## LaAcNa2Se4 (P2/m)
DFT-PBEsol results
hole mass (harmonic mean over directions): 1.191 m_e
shear modulus (Hill average): 20.01 GPa
Young's modulus (Hill average): 50.24 GPa
Poisson's ratio (Hill average): 0.255
longitudinal speed of sound in a polycrystal: 3.400 km/s

## InZnY2 (Fm-3m), biaxially strained by +0.5% in the (110) plane
DFT-PBEsol results
density of states within about 0.2 eV of the Fermi level: 0.737 states/eV per atom
mean Fermi velocity: 3.122 10⁵ m/s
energy relative to the unstrained cell: 0.509 meV/atom
mean in-plane stress, positive in tension: 0.685 GPa

## Ga2ZnCuSr (I-4m2)
DFT-PBEsol results
remark: without LO-TO splitting
top optical phonon: 205 cm-1

## CsPd2H (Fd-3m)
DFT-PBEsol results
shear modulus (Hill average): 20.32 GPa
Young's modulus (Hill average): 55.42 GPa
elastic constant C11: 88.38 GPa
elastic constant C12: 57.48 GPa
elastic constant C44: 24.42 GPa

## Rb2TeBr3Cl3 (Cm)
PBEsol+D3(BJ) results
volume: 28.7 Å³/atom

## AgNa3Cl3Br (Pm-3m)
OFR2 results
energy of formation: -1.53 eV/atom

## YSeO3F (P21/m), uniaxial strain ε = -0.75% along [100]
GW (G₀W₀@r2SCAN) results
calculated smallest direct gap: 6.782 eV

## AlZnAsO (Pca21)
DFT-r2SCAN results
volume: 16.4 Å³/atom

## Ta2NaKO6 (Fm-3m)
MGGAC results
mean electron mass: 0.42 m_e

## ScYP2 (R-3m)
DFT-r2SCAN results
density: 3.898 g/cm³
mean distance to the nearest neighbour: 2.726 Å
lattice constant a: 3.896 Å
lattice constant c: 19.04 Å
mean distance from the P site to its 6 nearest neighbours: 2.754 Å

## K2ThBr6 (P-31m)
PET-OMat-S+D3(BJ) (machine-learned potential) results
volume: 39.4 Å³/atom

## In2Zn2LaBa (P-3m1)
r2SCAN-L results
energy of formation: -0.50 eV/atom

## Pt2CuAl (Pmmm)
TM results
energy of formation: -0.67 eV/atom

## BiIn4Sb3 (I4mm)
DFT-PBEsol results
density: 7.660 g/cm³
mean distance to the nearest neighbour: 3.019 Å
lattice constant a: 6.816 Å
lattice constant c: 9.646 Å
mean distance from Bi to its 4 nearest neighbours: 3.074 Å
mean distance from Sb to its 4 nearest neighbours: 3.013 Å

## SiGeO4 (P1), +1% biaxial strain in (100), no Poisson relaxation
DFT-HSE06 results
calculated band gap: 6.38 eV

## In2SrP2 (R-3m)
DFT-HSE06 results
calculated smallest direct gap: 0.881 eV

## SnMgPb2Te4 (P2/m)
DFT-r2SCAN results
remark: doubtful
mean electron mass: 0.23 m_e

## AuSn3N (Pm-3m)
MACE-MPA-0 (machine-learned potential) results
lowest optical phonon at the zone centre (negative if imaginary): -243.5 cm⁻¹

## AlIrZrMg (F-43m)
DFT (LDA) results
hole mass (harmonic mean over directions): 0.609 m_e
shear modulus (Hill average): 66.56 GPa
Young's modulus (Hill average): 175.1 GPa
elastic constant C11: 202.8 GPa
elastic constant C12: 135.9 GPa

## SrY2O4 (strontium yttrium oxide) (Fd-3m)
DFT-HSE06 results
energy of formation: -3.46 eV/atom

## CdTiSeO6 (P312)
mTASK results
calculated band gap: 2.97 eV

## Au2Ni (I4/mmm)
PBEsol+DMFT results
largest lasting moment of a d shell in the paramagnet: 0.412 μB
largest instantaneous moment of a d shell: 1.008 μB
mass enhancement of the quasiparticles: 2.322

## Fe2LaGe2 (I4/mmm), uniaxial strain ε = -0.8% along [100]
optB86b-vdW results
calculated band gap: 0.00 eV
lab value: unstrained Fe2LaGe2 (I4/mmm): band gap = 0 eV (a metal, no gap)

## Ta3Si (I4/mmm)
vdW-DF-cx results
energy of formation: -0.09 eV/atom
lab value: Ta3Si (P42/n): formation enthalpy = -154 kJ/mol (298 K)